Relaxed structures from a DFT study of K on Si's site in Si2CN4 (Aea2)

They can include metastable forms and reference structures, such as a clean host or a free molecule. Learned potentials proposed many of the starting structures, and made any amorphous part.

A periodic cell (C12KN48Si23, atomic moments summing to 2.1 μB), relaxed in r2SCAN with forces of up to 0.19 eV/Å left:
84
Lattice="10.9346 0 0 5.4673 -6.963 -7.2743 5.4673 6.963 -7.2743" pbc="T T T"
N 12.964 -0.079 -14.283
C 16.376 0.077 -14.292
N 19.045 1.272 -12.047
C 19.119 0.074 -11.92
N 19.226 -1.119 -11.77
C 13.663 0.074 -11.751
N 13.369 1.245 -11.753
N 13.945 -1.1 -11.672
Si 7.706 -4.161 -9.724
Si 13.105 -4.049 -9.654
Si 10.351 -2.722 -9.671
Si 16.894 2.791 -9.677
Si 11.396 2.926 -9.674
Si 8.65 4.172 -9.658
Si 14.156 4.201 -9.686
Si 15.884 -2.84 -9.624
N 10.683 -1.092 -9.401
C 16.464 -0.049 -9.395
C 10.876 0.099 -9.423
N 16.55 1.157 -9.419
N 11.067 1.288 -9.387
N 16.395 -1.251 -9.318
N 17.047 -4.002 -9.108
N 11.576 -3.691 -8.932
N 8.828 -3.112 -8.939
N 14.339 -3.117 -8.906
N 7.451 3.187 -8.888
N 12.903 3.314 -8.917
N 15.657 3.756 -8.926
N 10.165 3.857 -8.901
Si 11.429 -4.061 -7.26
Si 8.647 -2.78 -7.26
Si 15.821 4.089 -7.256
K 15.71 -5.426 -7.221
Si 14.157 -2.623 -7.246
N 13.519 -1.044 -7.242
Si 7.637 2.851 -7.206
Si 13.069 2.939 -7.249
Si 10.337 4.228 -7.232
C 13.53 0.151 -7.118
N 16.248 5.785 -7.142
C 6.462 6.27 -7.064
N 11.124 -5.701 -6.997
N 8.258 -1.164 -6.968
C 8.143 0.036 -6.974
N 13.532 1.351 -6.958
N 10.728 5.848 -6.981
N 8.044 1.238 -6.917
N 7.507 -3.815 -6.516
N 12.924 -3.64 -6.514
N 10.169 -3.151 -6.505
N 15.601 -2.858 -6.457
N 6.102 3.171 -6.469
N 11.555 3.252 -6.495
N 8.825 3.874 -6.464
N 14.296 3.924 -6.512
Si 13.101 -4.057 -4.858
Si 7.568 -4.085 -4.824
Si 10.348 -2.809 -4.822
Si 4.852 -2.685 -4.827
Si 11.445 2.848 -4.826
Si 5.965 2.877 -4.775
Si 8.725 4.226 -4.773
Si 14.16 4.231 -4.824
N 10.759 -1.185 -4.577
C 10.931 0.01 -4.608
N 11.106 1.204 -4.579
C 5.402 0.086 -4.409
N 5.63 1.271 -4.445
N 5.181 -1.091 -4.289
N 11.57 -3.799 -4.079
N 6.071 -3.687 -4.077
N 8.831 -3.142 -4.071
N 12.976 3.212 -4.124
N 7.483 3.271 -4.054
N 4.75 3.896 -4.082
N 3.353 -3.138 -4.04
N 10.232 3.794 -4.048
N 2.843 1.224 -2.386
C 2.794 0.025 -2.295
N 2.737 -1.175 -2.157
N 8.421 -1.102 -2.18
C 8.202 0.083 -2.174
N 8.03 1.278 -2.082

A periodic cell (C12KN48Si23, charge -1, atomic moments summing to 1.4 μB), relaxed in r2SCAN with forces of up to 0.23 eV/Å left:
84
Lattice="10.9346 0 0 5.4673 -6.963 -7.2743 5.4673 6.963 -7.2743" pbc="T T T"
C 16.435 0.044 -14.394
C 11.019 -0.562 -13.237
N 11.041 0.176 -12.304
N 18.93 1.194 -11.99
N 13.894 -1.117 -11.947
C 19.083 0.002 -11.927
C 13.8 0.084 -11.907
N 19.187 -1.2 -11.825
N 13.76 1.289 -11.813
Si 7.733 -4.171 -9.762
Si 13.195 -4.041 -9.732
Si 15.944 -2.777 -9.727
Si 10.429 -2.747 -9.744
Si 11.533 2.86 -9.744
Si 16.954 2.851 -9.74
Si 8.764 4.121 -9.724
Si 14.254 4.222 -9.733
C 16.43 0.037 -9.489
C 10.983 0.058 -9.46
N 16.515 1.241 -9.495
N 16.341 -1.161 -9.421
N 10.715 -1.118 -9.424
N 11.248 1.232 -9.377
N 17.116 -3.863 -9.22
N 11.667 -3.705 -9.005
N 8.927 -3.177 -9.009
N 14.412 -3.093 -8.991
N 7.548 3.139 -8.981
N 13.026 3.282 -8.975
N 10.287 3.79 -8.984
N 15.767 3.853 -8.991
K 16.008 -5.47 -7.553
Si 11.523 -4.089 -7.334
Si 8.727 -2.847 -7.333
Si 14.262 -2.692 -7.3
Si 7.7 2.795 -7.301
Si 13.187 2.908 -7.304
Si 10.422 4.176 -7.318
Si 15.951 4.181 -7.307
N 13.639 -1.101 -7.215
N 11.193 -5.735 -7.112
N 8.307 -1.233 -7.054
C 8.203 -0.031 -7.071
C 13.624 0.098 -7.137
N 5.494 5.782 -7.072
N 10.747 5.822 -7.079
N 8.107 1.171 -7.024
N 13.596 1.301 -7.008
N 7.628 -3.911 -6.575
N 13.024 -3.715 -6.575
N 10.266 -3.169 -6.577
N 6.174 3.112 -6.56
N 11.664 3.253 -6.557
N 8.907 3.801 -6.57
N 14.404 3.891 -6.572
N 15.704 -2.977 -6.529
Si 7.713 -4.108 -4.876
Si 13.168 -4.108 -4.904
Si 4.966 -2.772 -4.903
Si 10.434 -2.772 -4.9
Si 6.039 2.836 -4.865
Si 11.508 2.876 -4.878
Si 8.774 4.209 -4.901
Si 14.237 4.188 -4.89
N 10.861 -1.142 -4.717
C 10.958 0.06 -4.705
N 11.046 1.261 -4.637
C 5.5 0.034 -4.496
N 5.699 1.23 -4.493
N 5.304 -1.151 -4.415
N 13.08 3.114 -4.195
N 4.833 3.858 -4.151
N 10.3 3.887 -4.161
N 6.203 -3.741 -4.14
N 11.65 -3.737 -4.141
N 3.46 -3.206 -4.11
N 8.92 -3.074 -4.135
N 7.559 3.247 -4.138
N 8.437 -1.099 -2.188
C 2.781 -0.032 -2.227
C 8.267 0.092 -2.217
N 2.692 1.17 -2.239
N 8.136 1.293 -2.158
N 2.863 -1.234 -2.15

A periodic cell (C12KN48Si23, charge -2, atomic moments summing to 0.7 μB), relaxed in r2SCAN with forces of up to 0.24 eV/Å left:
84
Lattice="10.9346 0 0 5.4673 -6.963 -7.2743 5.4673 6.963 -7.2743" pbc="T T T"
C 16.392 0.035 -14.379
C 10.957 -0.519 -13.229
N 10.968 0.255 -12.331
N 13.792 -1.137 -11.958
C 19.039 -0.009 -11.914
C 13.751 0.065 -11.896
N 18.837 1.18 -11.931
N 19.168 -1.211 -11.849
N 13.769 1.271 -11.778
Si 7.639 -4.106 -9.759
Si 10.424 -2.784 -9.758
Si 13.183 -4.067 -9.734
Si 15.924 -2.751 -9.734
Si 11.509 2.831 -9.718
Si 16.943 2.899 -9.736
Si 8.763 4.156 -9.72
Si 14.223 4.206 -9.707
N 16.076 -1.06 -9.515
C 10.975 0.027 -9.468
C 16.324 0.111 -9.507
N 10.756 -1.159 -9.447
N 11.19 1.21 -9.361
N 16.548 1.298 -9.439
N 17.141 -3.655 -9.16
N 11.656 -3.736 -9
N 8.938 -3.206 -9.019
N 14.383 -3.117 -8.989
N 7.526 3.212 -8.971
N 13.018 3.222 -8.964
N 10.274 3.79 -8.969
N 15.751 3.885 -8.98
K 16.209 -5.485 -7.676
Si 8.714 -2.847 -7.356
Si 11.501 -4.103 -7.325
Si 14.277 -2.754 -7.286
Si 7.671 2.804 -7.309
Si 13.158 2.871 -7.283
Si 10.403 4.164 -7.3
Si 15.929 4.2 -7.286
N 11.128 -5.74 -7.1
N 8.273 -1.233 -7.083
N 13.706 -1.144 -7.145
C 8.178 -0.03 -7.118
C 13.604 0.05 -7.098
N 8.096 1.174 -7.093
N 10.72 5.81 -7.06
N 13.483 1.251 -6.992
N 5.465 5.775 -7.044
N 13.003 -3.746 -6.569
N 10.256 -3.158 -6.583
N 6.148 3.088 -6.56
N 8.884 3.784 -6.569
N 14.388 3.839 -6.572
N 7.679 -3.935 -6.544
N 15.695 -3.058 -6.508
N 11.637 3.24 -6.549
Si 13.157 -4.115 -4.891
Si 4.958 -2.831 -4.906
Si 10.406 -2.768 -4.903
Si 6.017 2.807 -4.869
Si 11.482 2.889 -4.859
Si 8.744 4.203 -4.904
Si 14.216 4.163 -4.896
Si 7.712 -4.129 -4.843
N 10.791 -1.13 -4.723
C 10.896 0.073 -4.697
N 10.981 1.273 -4.617
N 5.331 -1.19 -4.501
C 5.486 0.001 -4.528
N 5.649 1.206 -4.473
N 13.066 3.097 -4.213
N 4.82 3.839 -4.165
N 10.264 3.91 -4.178
N 6.204 -3.76 -4.104
N 11.642 -3.707 -4.141
N 3.454 -3.218 -4.09
N 8.908 -3.08 -4.11
N 7.545 3.208 -4.145
N 2.989 -1.166 -2.224
N 8.307 -1.138 -2.177
C 2.737 0.016 -2.221
C 8.204 0.061 -2.206
N 2.473 1.19 -2.155
N 8.12 1.266 -2.157

A periodic cell (C12KN48Si23, charge -1, atomic moments summing to 1.4 μB), relaxed in r2SCAN with forces of up to 0.27 eV/Å left:
84
Lattice="10.9346 0 0 5.4673 -6.963 -7.2743 5.4673 6.963 -7.2743" pbc="T T T"
C 16.414 0.042 -14.398
C 11.007 -0.585 -13.253
N 11.031 0.142 -12.31
N 13.91 -1.108 -11.953
N 18.937 1.199 -11.997
C 19.065 0.003 -11.932
C 13.781 0.09 -11.899
N 19.155 -1.199 -11.831
N 13.708 1.292 -11.791
Si 7.711 -4.193 -9.765
Si 13.169 -4.034 -9.729
Si 15.936 -2.816 -9.715
Si 10.394 -2.745 -9.737
Si 16.922 2.819 -9.737
Si 11.5 2.864 -9.746
Si 8.724 4.114 -9.711
Si 14.226 4.222 -9.736
C 16.427 0 -9.484
C 10.951 0.06 -9.461
N 16.489 1.207 -9.488
N 16.364 -1.201 -9.42
N 10.666 -1.112 -9.421
N 11.233 1.231 -9.388
N 17.088 -3.929 -9.214
N 11.642 -3.694 -8.999
N 8.891 -3.18 -9.007
N 14.395 -3.104 -8.978
N 7.515 3.117 -8.978
N 12.989 3.296 -8.976
N 10.25 3.78 -8.978
N 15.734 3.825 -8.993
K 15.927 -5.448 -7.481
Si 11.496 -4.088 -7.329
Si 8.694 -2.854 -7.33
Si 14.226 -2.668 -7.296
N 13.554 -1.093 -7.255
Si 7.675 2.787 -7.296
Si 13.161 2.913 -7.308
Si 10.393 4.175 -7.315
Si 15.923 4.166 -7.315
C 13.577 0.106 -7.162
N 11.176 -5.737 -7.112
C 8.173 -0.037 -7.058
N 5.472 5.773 -7.092
N 10.726 5.82 -7.087
N 8.274 -1.239 -7.044
N 8.081 1.165 -7.007
N 13.588 1.309 -7.023
N 7.595 -3.92 -6.574
N 12.998 -3.708 -6.572
N 10.235 -3.175 -6.573
N 6.151 3.116 -6.555
N 11.639 3.251 -6.56
N 8.88 3.796 -6.566
N 14.379 3.893 -6.572
N 15.671 -2.902 -6.517
Si 7.673 -4.104 -4.874
Si 13.14 -4.107 -4.903
Si 10.407 -2.787 -4.895
Si 4.922 -2.743 -4.887
Si 6.015 2.846 -4.859
Si 11.485 2.863 -4.882
Si 8.76 4.21 -4.896
Si 14.209 4.187 -4.888
N 10.851 -1.164 -4.698
C 10.946 0.039 -4.708
N 11.036 1.241 -4.664
C 5.468 0.044 -4.465
N 5.695 1.233 -4.503
N 5.248 -1.135 -4.344
N 13.054 3.112 -4.197
N 10.277 3.863 -4.152
N 11.616 -3.768 -4.139
N 6.162 -3.73 -4.142
N 3.417 -3.194 -4.1
N 8.887 -3.074 -4.137
N 7.532 3.265 -4.133
N 4.804 3.86 -4.146
N 2.736 1.158 -2.277
N 8.446 -1.093 -2.178
C 2.773 -0.045 -2.225
C 8.248 0.094 -2.22
N 8.089 1.292 -2.173
N 2.812 -1.248 -2.112

A periodic cell (C24KN96Si47, charge -3), relaxed in r2SCAN:
168
Lattice="0 -13.9259 0 0 0 -14.5487 10.9346 -6.963 -7.2743" pbc="T T T"
N 10.867 -8.181 -21.63
N 10.124 -16.75 -21.03
Si 7.667 -18.087 -19.418
Si 10.368 -16.692 -19.419
Si 8.714 -9.795 -19.412
C 8.097 -7.016 -19.182
N 7.957 -5.821 -19.208
N 8.167 -8.222 -19.106
C 10.9 -13.92 -18.959
N 10.685 -15.095 -18.809
N 7.539 -10.834 -18.67
N 10.238 -10.121 -18.66
N 8.867 -17.17 -18.609
Si 8.708 -16.808 -16.961
Si 7.684 -11.166 -16.989
Si 4.926 -9.856 -16.971
Si 10.392 -9.748 -16.988
Si 5.979 -4.207 -16.983
C 5.461 -7.033 -16.752
C 10.932 -20.869 -16.711
C 8.179 -13.993 -16.714
N 8.079 -12.789 -16.71
N 5.335 -8.229 -16.703
N 5.592 -5.832 -16.745
N 8.269 -15.193 -16.648
N 10.716 -8.133 -16.637
N 3.424 -10.222 -16.253
N 7.489 -17.789 -16.216
N 10.231 -17.129 -16.223
N 6.168 -10.823 -16.242
N 8.887 -10.175 -16.238
N 4.762 -3.246 -16.227
Si 4.902 -16.785 -14.558
Si 10.381 -16.765 -14.558
Si 6.006 -11.135 -14.553
Si 8.732 -9.813 -14.564
Si 7.638 -18.108 -14.539
Si 3.205 -9.948 -14.544
Si 2.193 -4.247 -14.539
N 5.281 -15.154 -14.326
N 10.702 -15.113 -14.307
C 5.465 -13.962 -14.325
C 10.9 -13.926 -14.344
N 5.668 -12.775 -14.268
N 2.864 -8.258 -14.345
N 8.328 -8.194 -14.297
C 2.732 -7.066 -14.336
C 8.165 -7 -14.298
N 2.627 -5.853 -14.271
N 7.996 -5.808 -14.233
N 6.126 -17.739 -13.792
N 8.859 -17.131 -13.82
N 2.181 -10.973 -13.79
N 7.539 -10.798 -13.813
N 4.834 -10.119 -13.845
N 10.251 -10.141 -13.807
N 0.667 -3.895 -13.807
N 3.392 -3.216 -13.806
C 0.003 -0.657 -13.204
N 0.044 -13.922 -12.222
Si 2.2 -11.125 -12.166
Si 4.924 -9.793 -12.165
Si 8.713 -16.751 -12.142
Si 7.678 -11.114 -12.128
Si 10.413 -9.773 -12.128
Si 0.517 -4.163 -12.119
Si 5.976 -4.155 -12.111
Si 3.25 -2.777 -12.144
C 10.927 -20.874 -11.932
N 2.994 -15.069 -11.9
N 8.248 -15.131 -11.943
C 8.163 -13.931 -11.907
N 5.358 -8.169 -11.897
N 10.801 -8.153 -11.871
C 5.475 -6.973 -11.89
C 2.799 -13.877 -11.775
N 8.07 -12.73 -11.818
N 5.601 -5.773 -11.815
N 0.181 -5.765 -11.743
N 2.672 -12.695 -11.583
N 7.499 -17.725 -11.379
N 10.228 -17.046 -11.429
N 6.159 -10.752 -11.395
N 0.678 -10.719 -11.395
N 3.427 -10.1 -11.382
N 8.893 -10.132 -11.391
N 2.028 -3.736 -11.381
N 4.76 -3.18 -11.38
Si 7.664 -18.049 -9.69
Si 10.438 -16.837 -9.688
Si 4.915 -16.727 -9.713
Si 0.539 -11.096 -9.738
Si 6.013 -11.093 -9.718
Si 3.279 -9.76 -9.726
Si 8.753 -9.778 -9.709
Si 2.193 -4.113 -9.716
N 5.251 -15.092 -9.473
C 10.899 -13.976 -9.477
C 5.46 -13.906 -9.477
N 8.359 -8.15 -9.488
C 8.175 -6.96 -9.476
C 2.765 -6.929 -9.467
N 10.747 -15.163 -9.441
N 0.207 -12.722 -9.363
N 5.68 -12.723 -9.416
N 2.968 -8.115 -9.417
N 7.986 -5.77 -9.404
N 2.575 -5.737 -9.448
N 6.133 -17.684 -8.961
N 8.88 -17.119 -8.957
N 2.043 -10.693 -8.961
N 7.523 -10.729 -8.964
N 10.254 -10.156 -8.962
N 4.796 -10.131 -8.97
N 0.682 -3.759 -8.964
N 3.405 -3.15 -8.949
K 10.841 -19.258 -7.258
Si 8.705 -16.654 -7.281
N 7.924 -15.109 -7.314
Si 2.199 -11.065 -7.293
Si 7.694 -11.106 -7.288
Si 4.964 -9.772 -7.3
Si 10.44 -9.78 -7.28
Si 0.527 -4.14 -7.296
Si 5.986 -4.117 -7.283
Si 3.249 -2.795 -7.273
C 8.008 -13.917 -7.178
C 2.728 -13.897 -7.057
N 2.597 -12.701 -7.058
C 5.461 -6.945 -7.075
N 5.554 -5.744 -7.058
N 2.862 -15.098 -6.996
N 8.072 -12.718 -6.997
N 5.362 -8.148 -7.037
N 0.16 -5.771 -7.049
N 3.447 -10.11 -6.565
N 7.491 -17.711 -6.536
N 0.692 -10.718 -6.532
N 6.171 -10.745 -6.543
N 8.898 -10.143 -6.534
N 2.037 -3.782 -6.534
N 4.761 -3.157 -6.523
Si 6.018 -11.137 -4.874
Si 3.303 -9.811 -4.877
Si 2.187 -4.166 -4.86
Si 4.92 -16.773 -4.836
Si 0.538 -11.07 -4.833
N 5.618 -12.767 -4.662
N 0.112 -12.716 -4.676
C 5.449 -13.958 -4.623
N 2.95 -8.175 -4.59
C 2.745 -6.989 -4.638
N 2.544 -5.799 -4.633
N 5.273 -15.148 -4.528
N 2.116 -10.809 -4.199
N 6.138 -17.747 -4.104
N 4.816 -10.165 -4.12
N 0.679 -3.804 -4.107
N 3.406 -3.221 -4.095
Si 2.173 -11.16 -2.476
Si 0.51 -4.198 -2.426
Si 3.235 -2.876 -2.409
N 2.684 -12.8 -2.335
C 2.767 -13.992 -2.249
N 0.097 -5.806 -2.194
N 2.86 -15.196 -2.119
N 0.657 -10.917 -1.947
N 2.036 -3.879 -1.676

A periodic cell (C24KN96Si47, charge -1, atomic moments summing to 1.4 μB), relaxed in r2SCAN with forces of up to 0.12 eV/Å left:
168
Lattice="0 -13.9259 0 0 0 -14.5487 10.9346 -6.963 -7.2743" pbc="T T T"
N 10.859 -8.193 -21.568
N 10.204 -17.052 -21.063
Si 7.679 -18.108 -19.418
Si 10.419 -16.786 -19.443
Si 8.721 -9.815 -19.399
C 8.112 -7.027 -19.158
N 7.938 -5.836 -19.167
N 8.231 -8.228 -19.1
N 10.766 -15.152 -19.027
N 7.528 -10.826 -18.654
N 10.249 -10.15 -18.663
N 8.91 -17.191 -18.641
Si 8.749 -16.792 -16.99
Si 7.68 -11.156 -16.975
Si 4.963 -9.785 -16.976
Si 10.401 -9.768 -16.99
Si 6.005 -4.152 -16.988
N 8.354 -15.163 -16.744
C 8.198 -13.97 -16.735
N 8.033 -12.776 -16.66
N 5.335 -8.168 -16.662
N 10.735 -8.145 -16.695
C 5.478 -6.972 -16.73
N 5.616 -5.776 -16.732
N 7.517 -17.739 -16.23
N 10.259 -17.123 -16.226
N 6.168 -10.772 -16.23
N 8.892 -10.169 -16.238
N 3.454 -10.15 -16.238
N 4.791 -3.186 -16.231
Si 7.667 -18.08 -14.556
Si 4.932 -16.758 -14.554
Si 10.403 -16.745 -14.56
Si 6.012 -11.123 -14.553
Si 3.252 -9.808 -14.563
Si 8.735 -9.788 -14.57
Si 2.204 -4.167 -14.561
C 2.726 -6.997 -14.351
N 2.647 -5.794 -14.368
N 5.296 -15.132 -14.283
N 10.749 -15.105 -14.318
C 5.481 -13.942 -14.311
C 10.922 -13.912 -14.334
N 5.669 -12.752 -14.279
N 2.817 -8.2 -14.278
N 8.342 -8.166 -14.323
C 8.191 -6.971 -14.326
N 8.033 -5.778 -14.265
N 6.151 -17.722 -13.803
N 8.883 -17.107 -13.819
N 2.159 -10.89 -13.816
N 7.523 -10.749 -13.801
N 4.783 -10.161 -13.811
N 10.25 -10.124 -13.81
N 0.679 -3.887 -13.808
N 3.417 -3.192 -13.805
C 0.021 -0.573 -13.206
N 0.086 -13.724 -12.308
Si 8.715 -16.724 -12.152
Si 2.223 -11.124 -12.117
Si 7.682 -11.092 -12.122
Si 4.932 -9.785 -12.13
Si 10.404 -9.74 -12.139
Si 0.53 -4.19 -12.119
Si 5.999 -4.148 -12.125
Si 3.266 -2.808 -12.134
C 10.895 -20.829 -11.895
N 2.964 -15.096 -11.868
N 8.254 -15.111 -11.945
C 2.849 -13.896 -11.871
C 8.171 -13.909 -11.914
N 5.348 -8.16 -11.928
N 10.754 -8.102 -11.903
C 5.49 -6.965 -11.909
N 2.809 -12.69 -11.806
N 8.081 -12.708 -11.827
C 0.008 -7 -11.802
N 0.185 -5.801 -11.774
N 5.641 -5.771 -11.832
N 7.519 -17.713 -11.39
N 10.244 -16.999 -11.411
N 0.721 -10.759 -11.372
N 6.16 -10.745 -11.381
N 3.425 -10.096 -11.364
N 8.893 -10.108 -11.383
N 2.043 -3.765 -11.38
N 4.779 -3.185 -11.383
Si 7.672 -18.043 -9.708
Si 4.934 -16.735 -9.712
Si 10.371 -16.653 -9.708
Si 0.557 -11.118 -9.705
Si 6.008 -11.098 -9.702
Si 3.278 -9.76 -9.692
Si 8.732 -9.767 -9.7
Si 2.202 -4.126 -9.706
N 5.299 -15.107 -9.462
C 5.471 -13.915 -9.471
C 10.863 -13.834 -9.458
N 8.298 -8.144 -9.476
C 8.17 -6.948 -9.475
N 10.582 -15.001 -9.437
C 0.013 -13.92 -9.443
N 5.645 -12.723 -9.42
N 2.933 -8.131 -9.393
C 2.755 -6.94 -9.446
N 2.586 -5.747 -9.433
N 8.069 -5.745 -9.395
N 0.226 -12.737 -9.342
N 6.149 -17.703 -8.968
N 8.874 -17.087 -8.965
N 7.523 -10.742 -8.954
N 10.247 -10.09 -8.952
N 0.689 -3.768 -8.958
N 3.42 -3.157 -8.958
N 2.063 -10.727 -8.939
N 4.798 -10.126 -8.949
K 10.64 -19.484 -7.672
Si 8.753 -16.729 -7.265
Si 2.211 -11.084 -7.265
Si 7.677 -11.119 -7.277
Si 4.955 -9.772 -7.273
Si 10.425 -9.794 -7.256
Si 0.535 -4.13 -7.284
Si 6 -4.137 -7.291
Si 3.27 -2.8 -7.282
N 8.152 -15.14 -7.107
C 8.106 -13.94 -7.081
C 5.461 -6.956 -7.051
N 5.575 -5.757 -7.058
N 2.893 -15.101 -7.012
C 2.742 -13.904 -7.031
N 2.594 -12.709 -6.985
N 8.039 -12.735 -7.002
N 5.343 -8.154 -6.988
N 0.156 -5.755 -7.016
N 7.517 -17.747 -6.545
N 6.161 -10.752 -6.528
N 0.696 -10.722 -6.517
N 8.891 -10.16 -6.526
N 3.435 -10.111 -6.529
N 2.05 -3.769 -6.535
N 4.785 -3.166 -6.538
Si 4.951 -16.75 -4.86
Si 6.003 -11.121 -4.856
Si 3.291 -9.763 -4.852
Si 2.199 -4.123 -4.857
Si 0.53 -11.051 -4.832
N 5.328 -15.126 -4.59
C 5.446 -13.928 -4.62
N 5.553 -12.727 -4.588
N 2.909 -8.141 -4.561
C 2.721 -6.95 -4.607
N 2.527 -5.76 -4.594
N 0.091 -12.669 -4.548
N 6.163 -17.718 -4.112
N 2.095 -10.778 -4.141
N 4.813 -10.115 -4.109
N 0.695 -3.726 -4.105
N 3.435 -3.179 -4.109
Si 2.206 -11.076 -2.43
Si 0.538 -4.077 -2.426
Si 3.286 -2.799 -2.434
N 2.972 -15.084 -2.207
C 2.729 -13.904 -2.193
N 2.472 -12.728 -2.121
N 0.195 -5.697 -2.147
N 0.691 -10.642 -1.885
N 2.053 -3.731 -1.675

A periodic cell (C24KN96Si47, charge +1, atomic moments summing to 1.4 μB), relaxed in r2SCAN with forces of up to 0.12 eV/Å left:
168
Lattice="0 -13.9259 0 0 0 -14.5487 10.9346 -6.963 -7.2743" pbc="T T T"
N 10.2 -16.994 -20.989
K 10.68 -19.785 -20.081
Si 7.676 -17.859 -19.376
Si 10.391 -16.536 -19.404
Si 8.724 -9.61 -19.427
C 10.866 -13.703 -19.171
N 8.296 -7.987 -19.162
C 8.115 -6.794 -19.157
N 10.762 -14.901 -19.077
N 8.058 -5.59 -19.135
N 7.541 -10.631 -18.679
N 10.245 -9.889 -18.658
N 6.154 -17.597 -18.623
N 8.89 -16.939 -18.578
Si 7.683 -11.032 -17
Si 4.894 -9.795 -16.987
Si 6.04 -4.157 -16.978
Si 8.734 -16.653 -16.894
Si 10.386 -9.662 -16.945
N 8.078 -12.657 -16.785
C 5.467 -6.986 -16.789
N 5.771 -5.821 -16.819
C 10.909 -20.787 -16.739
C 8.217 -13.851 -16.691
N 5.169 -8.154 -16.715
N 10.755 -8.047 -16.572
N 8.357 -15.04 -16.536
N 7.523 -17.672 -16.188
N 10.251 -17.048 -16.159
N 6.147 -10.724 -16.249
N 3.368 -10.225 -16.24
N 8.871 -10.057 -16.217
N 4.752 -3.306 -16.216
Si 4.946 -16.781 -14.569
Si 5.974 -11.119 -14.579
Si 3.223 -9.765 -14.576
Si 7.686 -18.072 -14.518
Si 10.429 -16.764 -14.473
Si 8.719 -9.79 -14.518
Si 2.17 -4.15 -14.499
N 5.307 -15.138 -14.403
C 5.446 -13.941 -14.391
N 2.877 -8.118 -14.391
N 5.575 -12.743 -14.332
C 8.208 -6.977 -14.257
C 2.615 -6.949 -14.252
N 8.04 -5.783 -14.282
N 8.379 -8.169 -14.171
N 10.847 -15.163 -14.132
N 2.346 -5.781 -14.061
N 6.167 -17.708 -13.779
N 2.08 -10.758 -13.796
N 7.486 -10.783 -13.818
N 10.236 -10.222 -13.807
N 4.752 -10.141 -13.822
N 0.704 -3.501 -13.808
N 3.435 -3.195 -13.806
N 8.909 -17.129 -13.736
Si 7.631 -11.196 -12.152
Si 8.776 -16.813 -12.052
Si 2.182 -10.96 -12.107
Si 10.431 -9.958 -12.122
Si 4.95 -9.768 -12.138
Si 5.987 -4.131 -12.104
Si 0.493 -3.932 -12.139
Si 3.289 -2.741 -12.147
N 2.977 -14.999 -11.994
C 2.743 -13.816 -11.942
N 7.928 -12.847 -11.928
N 2.446 -12.644 -11.86
N 5.379 -8.149 -11.922
C 5.472 -6.946 -11.908
N 0.023 -5.534 -11.935
C 8.239 -14.009 -11.845
N 10.889 -8.359 -11.784
N 5.565 -5.745 -11.838
N 8.558 -15.168 -11.705
N 6.141 -10.77 -11.379
N 0.685 -10.549 -11.353
N 8.893 -10.276 -11.413
N 2.02 -3.626 -11.392
N 4.78 -3.132 -11.368
N 7.502 -17.73 -11.335
N 10.273 -17.318 -11.318
N 3.445 -10.074 -11.346
Si 8.749 -9.844 -9.771
Si 7.633 -18.112 -9.66
Si 4.924 -16.713 -9.682
Si 5.986 -11.079 -9.685
Si 0.53 -10.985 -9.701
Si 3.281 -9.713 -9.673
Si 2.177 -4.078 -9.739
Si 10.434 -17.012 -9.633
N 0.12 -12.637 -9.635
N 8.507 -8.179 -9.577
N 2.501 -5.722 -9.566
C 8.186 -7.015 -9.533
C 2.707 -6.907 -9.507
N 5.271 -15.08 -9.429
C 5.447 -13.889 -9.425
N 5.617 -12.696 -9.363
N 2.909 -8.092 -9.398
N 7.891 -5.85 -9.43
N 7.51 -10.705 -8.963
N 10.256 -10.296 -9.01
N 0.666 -3.715 -8.98
N 6.14 -17.675 -8.918
N 8.914 -17.219 -8.912
N 2.053 -10.698 -8.944
N 4.796 -10.078 -8.931
N 3.406 -3.161 -8.946
N 10.873 -7.856 -7.708
Si 10.438 -9.641 -7.435
Si 8.79 -16.644 -7.266
N 8.37 -14.974 -7.316
Si 2.22 -11.129 -7.289
Si 7.733 -10.992 -7.282
Si 4.941 -9.724 -7.252
Si 0.518 -4.183 -7.329
Si 3.224 -2.838 -7.264
C 8.287 -13.782 -7.153
N 0.153 -5.82 -7.161
Si 6.004 -4.067 -7.229
C 2.696 -13.961 -7.067
N 2.609 -12.76 -7.102
N 2.772 -15.161 -6.978
N 8.216 -12.581 -6.962
N 5.226 -8.079 -6.962
C 0.029 -7.011 -7.038
C 5.472 -6.896 -6.982
N 5.725 -5.716 -6.937
N 8.93 -9.882 -6.592
N 7.492 -17.52 -6.493
N 0.706 -10.828 -6.501
N 6.209 -10.66 -6.532
N 3.438 -10.184 -6.515
N 2.027 -3.857 -6.544
N 4.742 -3.142 -6.501
Si 6.042 -11.085 -4.874
Si 2.2 -4.29 -4.886
Si 4.869 -16.714 -4.821
Si 0.557 -11.284 -4.85
Si 3.243 -9.886 -4.835
N 5.757 -12.74 -4.664
N 2.65 -5.904 -4.685
C 5.428 -13.9 -4.621
N 0.211 -12.926 -4.642
C 2.707 -7.105 -4.626
C 0.075 -0.2 -4.613
N 5.09 -15.058 -4.523
N 2.761 -8.304 -4.505
N 2.079 -10.948 -4.082
N 4.774 -10.19 -4.104
N 0.668 -4.045 -4.11
N 3.383 -3.303 -4.095
Si 2.365 -11.397 -2.447
Si 0.516 -4.418 -2.429
Si 3.225 -3.029 -2.413
C 2.87 -14.151 -2.182
N 2.949 -12.941 -2.193
N 0.184 -6.094 -2.167
N 2.781 -15.343 -2.093
C 0.177 -7.308 -2.127
N 0.193 -8.528 -2.039
N 0.635 -11.459 -1.811
N 2.024 -4.014 -1.665
N 0.029 -12.523 -1.28
C 0.131 -13.729 -0.947
